At the PBE+D3(BJ) level, ordered GaTe<sub>0.5</sub>Se<sub>0.5</sub> (No. 187) (-1.6% axial strain in the [11-20] direction) shows an average volume per atom of 27.0 Å3/atom. At the DFT (r2SCAN) level, In<sub>3</sub>Al<sub>3</sub>P<sub>3</sub>Sb<sub>2</sub>As (No. 39) shows an average volume per atom of 26.0 Å3/atom. Experimentally, Cs (Im-3m) has a volume of 110.45 Å³/atom (5 K, diffraction). According to SevenNet-l3i5 (machine-learned potential), caesium-I (remark: doubtful: the result may have an error that comes from the set-up or the analysis) has an average volume per atom of 108.3 Å3/atom. At the AM05 level, ordered PtGe<sub>0.5</sub>Si<sub>0.5</sub> (No. 11) shows an average volume per atom of 15.6 Å3/atom. At the rev-vdW-DF2 level, PbZrNAs (No. 156) (P = 1 GPa) shows an average volume per atom of 22.0 Å3/atom. Experiment gives ThO2 (Fm-3m) a volume of 14.57 Å³/atom (diffraction). According to PBEsol+SOC, thorium(IV) oxide (ThO<sub>2</sub>) (No. 225) has an average volume per atom of 14.3 Å3/atom. According to DFT-PBE, Mn<sub>2</sub>OTe (No. 187) has an average volume per atom of 16.5 Å3/atom. According to PET-OMAD-S (machine-learned potential), GeSi<sub>2</sub>O<sub>6</sub> (No. 5) (-1% axial strain in the [001] direction) has an average volume per atom of 13.0 Å3/atom. At the MACE-MPA-0 (machine-learned potential) level, GeHf<sub>5</sub>N<sub>8</sub> (No. 6) shows an average volume per atom of 15.3 Å3/atom. As measured, MoAlB (Cmcm) at ambient pressure has a volume of 11.61 Å³/atom (diffraction). According to SevenNet-l3i5 (machine-learned potential), MoAlB MAB phase (Cmcm) (at 10 GPa) has an average volume per atom of 11.2 Å3/atom. According to DFT-PBE, Pd<sub>3</sub>Ni<sub>5</sub>Si<sub>8</sub> (No. 8) (-1.5% axial strain in the [001] direction) has an average volume per atom of 13.3 Å3/atom. At the PBE+D3(BJ) level, BiTaSe<sub>4</sub> (No. 187) (biaxial ε<sub>∥</sub> = +3%, (0001) plane) shows an average volume per atom of 24.9 Å3/atom. At the PET-OMat-S+D3(BJ) (machine-learned potential) level, ordered Sc<sub>0.75</sub>In<sub>0.25</sub>N (No. 215) (biaxial ε<sub>∥</sub> = -1%, (111) plane) shows an average volume per atom of 14.5 Å3/atom. At the DFT (r2SCAN) level, Ba<sub>2</sub>ScTaO<sub>6</sub> (No. 25) shows an average volume per atom of 14.1 Å3/atom. According to DFT-PBE, RuMoN<sub>2</sub> (No. 156) has an average volume per atom of 12.0 Å3/atom. At the EAM (force field) level, Fe5Pt3Ni4 (Pm) shows an average volume per atom of 11.7 Å3/atom. At the PET-OMat-S+D3(BJ) (machine-learned potential) level, ordered Cd<sub>0.5</sub>Hg<sub>0.5</sub>ClBr (No. 11) shows an average volume per atom of 27.9 Å3/atom. When unstrained TaNO (P21/c) is measured, the volume is 10.66 Å³/atom (diffraction). At the CHGNet 0.3.0 (machine-learned potential) level, beta-TaNO (No. 14) (-2.4% axial strain in the [001] direction) shows an average volume per atom of 10.8 Å3/atom. According to GFN1-xTB (tight binding), Al3PAs2 (Imm2) (+2% uniaxial strain along [100]) has an average volume per atom of 21.7 Å3/atom. At the DFT-PBE level, ordered BaZr<sub>0.5</sub>Ti<sub>0.5</sub>O<sub>3</sub> (No. 123) (biaxial ε<sub>∥</sub> = +0.75%, (001) plane) shows an average volume per atom of 14.2 Å3/atom. At the rev-vdW-DF2 level, AgCuNiSn (Pmn21) shows an average volume per atom of 15.1 Å3/atom. According to DFT (LDA), ordered Ba<sub>0.5</sub>Sr<sub>0.5</sub>HfO<sub>3</sub> (No. 38) (biaxial ε<sub>∥</sub> = +2%, (001) plane) has an average volume per atom of 14.0 Å3/atom. According to DFT (LDA), Ga2Al2P3As (Amm2) (+2.4% uniaxial strain along [010]) has an average volume per atom of 20.7 Å3/atom. When unstrained ZrN (Fm-3m) is measured, the volume is 11.99 Å³/atom (diffraction). According to DFT (LDA), B1 zirconium(III) nitride (biaxial ε<sub>∥</sub> = -1.5%, (001) plane) has an average volume per atom of 11.3 Å3/atom. Experiment gives FeCo (Pm-3m) a volume of 11.66 Å³/atom (diffraction). According to SevenNet-l3i5 (machine-learned potential), FeCo (No. 187) has an average volume per atom of 11.0 Å3/atom. In experiments on ZnS (P63mc), the volume is 19.81 Å³/atom (4-layer polytype, diffraction). According to DFT-PBE, 4H-zinc monosulfide (No. 186) (starting from P63mc structure 1) has an average volume per atom of 20.1 Å3/atom. Measurements on unstrained BaTiO3 (P4mm) find a volume of 12.86 Å³/atom (diffraction). According to rigid-ion Morse (force field), tetragonal barium metatitanate (No. 99) (biaxial ε<sub>∥</sub> = +0.8%, (100) plane) (remark: doubtful) has an average volume per atom of 12.9 Å3/atom. At the MACE-MPA-0 (machine-learned potential) level, ordered Cd<sub>0.5</sub>Hg<sub>0.5</sub>S<sub>0.5</sub>Se<sub>0.5</sub> (No. 156) (+0.8% axial strain in the [0001] direction) shows an average volume per atom of 28.7 Å3/atom. According to PET-OMat-S (machine-learned potential), CrNbCN (No. 160) has an average volume per atom of 10.1 Å3/atom. According to DFT-PBE, Cu<sub>4</sub>SnBi<sub>10</sub> (No. 160) (remark: doubtful: the cell's symmetry or starting geometry may have kept it from a lower structure) has an average volume per atom of 38.1 Å3/atom. Experiment gives unstrained PtP2 (Pa-3) a volume of 15.40 Å³/atom (diffraction). At the DFT (r2SCAN) level, pyrite-type platinum diphosphide (No. 205) (biaxial ε<sub>∥</sub> = -1.5%, (001) plane) shows an average volume per atom of 15.2 Å3/atom. At the SevenNet-0+D3(BJ) (machine-learned potential) level, Cd<sub>2</sub>HgS<sub>2</sub>Se (No. 156) (P = 1 GPa) shows an average volume per atom of 26.2 Å3/atom.